Within PBE+D3(BJ), TaSnSe4 [#164] (ε_biax = +3% in the (0001) plane) is found to have an atomic volume of 24.3 Å³ per atom.
HfSnS2Se2 [#156] (ε_biax = -3% in the (0001) plane) was studied in LDA (remark: doubtful: the gap is so narrow that the bands may be crossed or inverted), where its calculated min. direct gap equals 0.876 eV.
InBNAs [#156] (under 2 GPa pressure) was studied in rev-vdW-DF2, where its DOS near EF (about ±0.2 eV) equals 0.388 states/eV per atom.
HfWSbP [#44] was studied in r2SCAN, where its calculated band gap Eg equals 0.00 eV.
Within PBEsol, Zr3CN2 [#164] (ε_biax = -1% in the (0001) plane) is found to have a DOS near EF (about ±0.2 eV) of 0.295 states/eV per atom, a total energy per atom referenced to zero strain of 4.025 meV/atom and an average in-plane stress (tensile positive) of -5.104 GPa.
LiAsF6 [#148] was studied in HSE06@PBE, where its calculated min. direct gap equals 7.812 eV.
Mg3Zn2S5 [#139] was studied in PBEsol, where its lowest zone-center optical phonon frequency (negative if imaginary) equals 30.80 1/cm.
Within PBE, Fe5Ni [#12] is found to have a DOS near EF (about ±0.2 eV) of 0.848 states/eV per atom, a degree of spin polarisation around EF of -44.63 % and a largest local magnetic moment (spin contribution) of 2.591 μB.
GeMoO5 [Pmn21] (+1.5% uniaxial strain along [010]) was studied in PBEsol, where its unit cell dimension a equals 3.702 angstrom, its unit-cell parameter b equals 3.741 angstrom, its unit cell dimension c equals 12.50 angstrom, its mass per unit volume equals 4.770 g/cm³, its average distance from each atom to its closest neighbor equals 1.839 angstrom and its shortest Ge nearest-neighbour distance equals 1.862 angstrom.
Within PET-MAD-S 1.6+D3(BJ) (machine-learned potential), HgZnBiI [P3m1] is found to have a lowest zone-center optical phonon frequency (negative if imaginary) of 17.77 1/cm.
Rb3TaO8 [#121] was studied in LDA, where its atomic volume equals 15.3 Å³ per atom. Measurements on it find a volume of 16.76 Å³/atom (diffraction).
Within PBEsol, TiCoCu2 [P4mm] (+1.5% biaxial strain in the (001) plane, other dimensions held) is found to have an average distance from each atom to its closest neighbor of 2.475 angstrom, a shortest Cu nearest-neighbour distance of 2.480 angstrom and a maximum first-shell Cu–neighbour separation r_max of 3.083 angstrom.